First-principles data

GeSeSnTe (P3m1, #156) by r²SCAN => theoretical widest gap in the density of states around EF 0.430 eV, theoretical energy of the lowest unoccupied state relative to the highest occupied state 0.430 eV
Cd3GeIn2O8 (Cm, #8) by HSE12 => theoretical widest gap in the density of states around EF 2.270 eV, theoretical energy of the lowest unoccupied state relative to the highest occupied state 2.270 eV
Rh2O3(II)-type Fe2O3 (Pbcn, #60) by HISS => theoretical widest gap in the density of states around EF 3.204 eV, theoretical energy of the lowest unoccupied state relative to the highest occupied state 3.204 eV, max. atomic spin moment ms 4.239 μ_B [experiment: Fe2O3 (R-3c): ordered moment = 4.22 μB (powder, for Fe, neutron diffraction); Fe2O3 (α, corundum type, R-3c): band gap = 2.1 eV]
AgS2Sb (P-1, #2), Cd_Ag center (2-fold site), 1 out of 8 by WC => theoretical widest gap in the density of states around EF 1.112 eV, theoretical energy of the lowest unoccupied state relative to the highest occupied state 0.000 eV [experiment: undoped AgS2Sb (phase not stated): band gap = 1.72 eV]
Ga2Te5 (I4/m, #87), Ni_Te center (4-fold site), 1 out of 20 by DD-RSH-CAM => theoretical widest gap in the density of states around EF 1.643 eV, theoretical energy of the lowest unoccupied state relative to the highest occupied state 1.643 eV [experiment: Ga2Te5 (I4/m): smallest direct gap = 1.36 eV (film, optical absorption corrected for scattering)]
SrCF (C2/m), N substituting for C, 1 in 8 by HSE => theoretical widest gap in the density of states around EF 4.236 eV, theoretical energy of the lowest unoccupied state relative to the highest occupied state 0.000 eV
Cs3Au2I (P4/mmm), neutral Cs vacancy (next to 4 Au, 6 Cs and 4 I), 24-atom cell by HSE (remark: doubtful: the cell, or its vacuum, may be too small for this result) => theoretical widest gap in the density of states around EF 0.579 eV
Ge2S2Te (Cc, #9), neutral V_S center (2-fold site), periodic cell with 30 atoms by r²SCAN => theoretical widest gap in the density of states around EF 1.350 eV, theoretical energy of the lowest unoccupied state relative to the highest occupied state 1.350 eV
Ag4Cu4S7SeTi2 (C2, #5), dopants close together by DD-RSH-CAM => theoretical widest gap in the density of states around EF 2.936 eV, theoretical energy of the lowest unoccupied state relative to the highest occupied state 2.936 eV
Sn2Ge3Si7 (Pm) by SCAN => theoretical widest gap in the density of states around EF 0.552 eV, theoretical energy of the lowest unoccupied state relative to the highest occupied state 0.552 eV
Cl2Mn2S (C2/m, #12), neutral S_Cl center, periodic cell with 30 atoms by r²SCAN => theoretical widest gap in the density of states around EF 1.506 eV, theoretical energy of the lowest unoccupied state relative to the highest occupied state 0.184 eV
Ga8S4Se3Te (Pm, #6), neutral V_Se center (site 1 of 3), periodic cell with 32 atoms by HSE06+D3(BJ) => theoretical widest gap in the density of states around EF 0.805 eV, theoretical energy of the lowest unoccupied state relative to the highest occupied state 0.805 eV
FrZnAs (P63/mmc), Hg substituting for Zn, 1 in 8 by RS-DDH => theoretical widest gap in the density of states around EF 0.394 eV, theoretical energy of the lowest unoccupied state relative to the highest occupied state 0.394 eV
La2Cd2PSbO2 (P4mm) by HSE => theoretical widest gap in the density of states around EF 1.416 eV, theoretical energy of the lowest unoccupied state relative to the highest occupied state 1.416 eV
CdSnZnO3 (P21/m), neutral Zn-on-Cd antisite, 24-atom cell by r2SCAN+D3(BJ) => theoretical widest gap in the density of states around EF 0.881 eV, theoretical energy of the lowest unoccupied state relative to the highest occupied state 0.881 eV
AgF6SnTl (P312, #149) by HSE => theoretical widest gap in the density of states around EF 4.544 eV, theoretical energy of the lowest unoccupied state relative to the highest occupied state 4.544 eV
GdO2 (C2/m, #12), N_O center (4-fold site), 1 out of 16 by HSE (remark: doubtful) => theoretical widest gap in the density of states around EF 3.506 eV, theoretical energy of the lowest unoccupied state relative to the highest occupied state 1.597 eV, net μ_spin per cell 55 μ_B, max. atomic spin moment ms 6.847 μ_B
Pb4SeTe3 (Pm, #6) by HSE => theoretical widest gap in the density of states around EF 0.684 eV, theoretical energy of the lowest unoccupied state relative to the highest occupied state 0.684 eV
AlGa3O8Si (Cm, #8), N_O center (site 6 of 8), 1 out of 16 by DD-RSH-CAM => theoretical widest gap in the density of states around EF 4.826 eV, theoretical energy of the lowest unoccupied state relative to the highest occupied state 4.826 eV, net μ_spin per cell 1 μ_B, max. atomic spin moment ms 0.673 μ_B
Li2AlBS4 (I-4) by HSEsol => theoretical widest gap in the density of states around EF 3.857 eV, theoretical energy of the lowest unoccupied state relative to the highest occupied state 3.857 eV
Ga6PAs5 (Pmm2), Ge substituting for Ga (site 3 of 4), 1 in 12 by GGA-PBEsol => theoretical widest gap in the density of states around EF 0.232 eV, theoretical energy of the lowest unoccupied state relative to the highest occupied state 0.000 eV
AgPt2Se3 (P-3m1, #164), neutral Se_Pt center (6-fold site), periodic cell with 36 atoms by SOGGA11-X => theoretical widest gap in the density of states around EF 1.634 eV, theoretical energy of the lowest unoccupied state relative to the highest occupied state 1.634 eV
beta-N4Si3 (P63/m, #176), Au_Si center, 1 out of 18 by WC => theoretical widest gap in the density of states around EF 2.695 eV, theoretical energy of the lowest unoccupied state relative to the highest occupied state 0.111 eV [experiment: undoped N4Si3 (amorphous): band gap = 5.0 eV (approximate value)]
Al4As6GaIn (P3m1, #156) by GGA-PBEsol => theoretical widest gap in the density of states around EF 0.563 eV, theoretical energy of the lowest unoccupied state relative to the highest occupied state 0.563 eV
Mo4SSeTe6 (Cm, #8), neutral Se_Te center (site 3 of 6), periodic cell with 24 atoms by r2SCAN+SOC => theoretical widest gap in the density of states around EF 0.402 eV, theoretical energy of the lowest unoccupied state relative to the highest occupied state 0.402 eV
AgF5Se (Cc, #9), Cl_F center (site 5 of 5), doped with 5% chlorine by DSH => theoretical widest gap in the density of states around EF 6.582 eV, theoretical energy of the lowest unoccupied state relative to the highest occupied state 6.582 eV
BCa3O3P (P63/mmc, #194) by HSE => theoretical widest gap in the density of states around EF 3.295 eV, theoretical energy of the lowest unoccupied state relative to the highest occupied state 3.295 eV
wolframite-type MoNiO4 (P2/c, #13), Be_Ni center, 1 out of 4 by HSE (remark: not the ground state) => theoretical widest gap in the density of states around EF 3.167 eV, theoretical energy of the lowest unoccupied state relative to the highest occupied state 3.167 eV, net μ_spin per cell 6 μ_B, max. atomic spin moment ms 1.736 μ_B [experiment: undoped MoNiO4 (P2/c): band gap = 1.7 eV (polycrystal, 295 K, optical reflectance edge)]
FrK2NbO4 (I-42m, #121), neutral Fr_i center, periodic cell with 32 atoms by optPBE-vdW => theoretical widest gap in the density of states around EF 3.603 eV, theoretical energy of the lowest unoccupied state relative to the highest occupied state 0.000 eV
CaHf2O6Pb (Imm2, #44), Sr_Ca center, 1 out of 4 by PBEsol0 => theoretical widest gap in the density of states around EF 5.185 eV, theoretical energy of the lowest unoccupied state relative to the highest occupied state 5.185 eV
F2MgMnO8P2V (P-1, #2), neutral native vanadium interstitial, periodic cell with 30 atoms by HSE (remark: doubtful) => theoretical widest gap in the density of states around EF 1.681 eV
Cd2MgS2Se (Cm, #8), neutral V_S center (site 1 of 4), periodic cell with 36 atoms by DFT-LDA => theoretical widest gap in the density of states around EF 1.520 eV, theoretical energy of the lowest unoccupied state relative to the highest occupied state 1.520 eV